First-principles data

ZrV2SSe5 (P3m1), -2.4% biaxial strain in the (0001) plane by LDA -> net magnetic moment 0.09 μB per atom
orthorhombic HfSiC<sub>2</sub> (Pmm2) by PBE (remark: doubtful: it includes the strain energy of another functional's geometry) -> formation energy 0.41 eV per atom
rhombohedral molybdenum tin sulfide (Mo<sub>6</sub>SnS<sub>8</sub>) (R-3), under biaxial strain of +1.6% in the (10-10) plane by PBEsol -> lattice constant c 11.52 Å, density 5.788 g/cm³, mean distance to the nearest neighbour 2.426 Å, shortest distance from Mo to its first shell of neighbours 2.379 Å, longest distance from Mo to its first shell of neighbours 2.761 Å, strain normal to the (10-10) plane -1.746 % [expt.: unstrained Mo6SnS8 (R-3): a = 9.206, c = 11.364 Å (diffraction)]
tetragonal GaGeSbSe<sub>4</sub> (I-4m2), at p = 1.5 GPa by LDA -> lattice constant a 5.449 Å, lattice constant c 10.51 Å, density 6.175 g/cm³, mean distance to the nearest neighbour 2.648 Å, shortest distance from Ge to its first shell of neighbours 2.701 Å, longest distance from Ge to its first shell of neighbours 2.727 Å
KNbO3 (Pm-3m), +0.75% biaxial strain in the (001) plane by PBE -> energy relative to the unstrained cell 1.937 meV/atom, mean in-plane stress, positive in tension 3.091 GPa
rhombohedral magnesium copper sulfide (Mg<sub>6</sub>CuS<sub>7</sub>) (R-3m) by PBE -> volume 17.4 Å³ per atom
tetragonal TiSi<sub>2</sub>C<sub>3</sub> (I-4m2), under biaxial strain of +1% in the (001) plane by PBE -> lowest optical phonon at the zone centre (negative if imaginary) 217.5 cm⁻¹
natrite (Na<sub>2</sub>CO<sub>3</sub>), +3% biaxial strain in (001), no Poisson relaxation by HSE06@PBE -> calculated smallest direct gap 5.778 eV
orthorhombic GaAlPSb (Pmm2) by PW91 (remark: doubtful: the gap is so narrow that the bands may be inverted) -> mean electron effective mass 0.15 electron masses
tetragonal Mn<sub>2</sub>PCl (P4mm), keeping the Mn<sub>2</sub>AsCl lattice by TPSS (remark: doubtful) -> density of states within about 0.4 eV of the Fermi level 0.260 states/eV per atom
B-Nb2O5 (C2/c) by LDA -> volume 11.6 Å³ per atom [expt.: volume = 11.91 Å³/atom (diffraction)]
TaVO5 (Pm) by PBEsol -> lattice constant a 3.786 Å, lattice constant b 3.636 Å, lattice constant c 6.411 Å, density 5.999 g/cm³, mean distance to the nearest neighbour 1.819 Å, β of the conventional cell 102.0 °
cubic copper selenide (Cu<sub>2</sub>Se) (Pn-3m) by SevenNet-0 (machine-learned potential) -> volume 24.4 Å³ per atom [expt.: Cu2Se (F-43m): volume = 16.60 Å³/atom (diffraction)]
rhombohedral calcium lead selenide (CaPbSe<sub>2</sub>) (R-3m) by LDA -> formation energy -1.38 eV per atom
orthorhombic Zn-Ga compound Zn<sub>3</sub>Ga (Immm), under biaxial strain of +1% in the (001) plane by PBE -> longest distance from Ga to its first shell of neighbours 2.930 Å, strain normal to the (001) plane -1.045 %
orthorhombic InGaNSb (Pmc2<sub>1</sub>), under uniaxial strain of -1% in the [001] direction by r2SCAN -> density of states within about 0.2 eV of the Fermi level 0.096 states/eV per atom, energy relative to the unstrained cell 0.858 meV/atom, uniaxial stress, positive in tension -1.272 GPa
HfSeTe, two-dimensional crystal by PBE (remark: doubtful) -> work function 4.71 eV
zinc bismuth telluride (ZnBi<sub>2</sub>Te<sub>4</sub>), two-dimensional crystal, keeping the MnBi<sub>2</sub>Te<sub>4</sub> lattice by HSE06 -> calculated band gap 1.03 eV
rhombohedral magnesium zinc titanium oxide (MgZnTi<sub>2</sub>O<sub>6</sub>) (R3), +1% biaxial strain in (0001), no Poisson relaxation by rigid-ion Morse (force field) -> energy relative to the unstrained cell 2.898 meV/atom, mean in-plane stress, positive in tension 4.340 GPa
monoclinic SbP<sub>4</sub>TaO<sub>10</sub> (Pc), under biaxial strain of -1% in the (010) plane by MACE-MPA-0 (machine-learned potential) -> energy relative to the unstrained cell 0.627 meV/atom, mean in-plane stress, positive in tension -0.656 GPa
wurtzite InSb, +3.6% [11-20] uniaxial strain, lateral dimensions fixed by PET-OMat-S (machine-learned potential) (remark: without LO-TO splitting) -> highest zone-center phonon frequency 156 cm⁻¹ [expt.: unstrained InSb (zinc blende, F-43m): highest zone-centre phonon = 180 cm⁻¹ (Raman spectroscopy)]
TiSSe, two-dimensional crystal by MACE-MPA-0 (machine-learned potential) -> mean in-plane Young's modulus of the sheet 69.59 N/m
rhombohedral indium gallium antimonide (InGaSb<sub>2</sub>) (R-3m) by PET-OMAD-S (machine-learned potential) -> formation energy 0.02 eV per atom
rhombohedral Cr-V-W-Mn compound Cr<sub>2</sub>VWMn<sub>4</sub> (R-3m), under biaxial strain of +2.25% in the (0001) plane by r2SCAN -> density of states within about 0.2 eV of the Fermi level 1.206 states/eV per atom